{"formula": "L12 Mn3Ge", "sg": "Pm-3m, #221", "case": "(111) in-plane biaxial strain of +1.6%", "measured": "unstrained Mn3Ge (D0_22, I4/mmm): saturation moment per atom = 0.23 μB (298 K, composition Mn3.4Ge)", "xc": "DFT (r2SCAN)", "magnetic moment [μB/atom]": 2.4}
{"formula": "isoferroplatinum (FePt3)", "measured": "Fe0.25Pt0.75 (alloy, Fm-3m): saturation moment per atom = 0.94 μB (4.2 K, magnetization)", "xc": "mBEEF", "remark": "not the ground state", "magnetic moment [μB/atom]": 1.1}